Cd4 Mg1 S4 Se1 (Imm2) | DFT-PBEsol | B_0 59 GPa
Pd7 Rh2 (Fmmm) | DFT (r2SCAN) (remark: doubtful) | lowest optical phonon frequency at Γ (imaginary shown as negative) 114.3 cm^-1
Fe2 Ru2 V3 (C2/m), parallel magnetic moments | hybrid DFT (HSE06) | calculated band-gap energy 0.00 eV
CCl2F3I (Cmce) | r2SCAN+D3(BJ) | mean atomic volume 21.0 A^3/atom
Pb8 S1 Se5 Te2 (F222) | DFT (r2SCAN) | lattice parameter a 8.822 Å | lattice parameter b 12.49 Å | unit-cell parameter c 17.70 Å | calculated density 7.965 g/cm^3 | nearest-neighbor distance averaged over all atoms 3.082 Å
Bi1 Hf1 La1 O6 (P312) | DFT (r2SCAN) | isotropic shear modulus μ (Hill approximation) 50.67 GPa | modulus of elasticity (Hill average) 134.2 GPa | elastic constant C11 232.9 GPa | elastic constant C12 121.9 GPa | elastic constant C13 90.73 GPa
Cu1 N2 P1 (I4̄2d), (001) biaxial strain, ε = -2.4% | PET-MAD-S 1.6 (machine-learned potential) | strain energy E_s 10.21 meV per atom | mean in-plane stress σ_∥ (positive = tensile) -7.363 GPa
delafossite PtCoO₂, -1% uniaxial strain parallel to [11̄00] | hybrid DFT (HSE06) | calculated band-gap energy 0.00 eV [lab value: unstrained PtCoO2 (delafossite 3R, R-3m): band gap = 0 eV (metallic, no gap)]